{"compound": "TlTe", "space_group": "P6_3/mmc", "method": "HSE06", "theoretical Eg [eV]": 0.4}
{"compound": "Ba6ZrO8", "space_group": "Fm-3m", "method": "HSE06", "theoretical Eg [eV]": 4.0}
{"compound": "BaCuSF", "space_group": "P4/nmm", "measured": "band gap = 3.2 eV (optical measurement)", "method": "an optimally tuned hybrid with spin-orbit coupling", "theoretical Eg [eV]": 3.3}
{"compound": "UOs3B2", "space_group": "P6/mmm", "method": "r2SCAN", "theoretical Eg [eV]": 0.0}
{"compound": "P5N5Cl10", "space_group": "P1", "method": "r2SCAN+D4", "theoretical Eg [eV]": 4.6}
{"compound": "SrHfO3", "space_group": "Im-3", "measured": "SrHfO3 (cubic perovskite, Pm-3m): band gap = 6.1 eV", "method": "HSE06", "theoretical Eg [eV]": 5.6}
{"compound": "Rb2NaAs7", "space_group": "R3", "method": "HSEsol", "theoretical Eg [eV]": 2.2}
{"compound": "Tl2AgGaF6", "space_group": "R-3m", "method": "HSE06", "theoretical Eg [eV]": 4.9}